Calculated properties

GW (G0W0 from r2SCAN) gives BaMgO2 [P4/nmm] a calculated energy gap of 5.0 eV.
HSE06 gives MgTe [R-3m] a calculated energy gap of 3.3 eV. When MgTe (F-43m) is measured, the band gap is 3.5 eV (quoted in the Experimental column of Table 1).
HSE06 predicts that Sc3Ru3Ge2As [P-62m] has a calculated energy gap of 0.0 eV.
HSE06 predicts that Mg2Ru5GeSi2 [P4/mbm] has a calculated energy gap of 0.0 eV.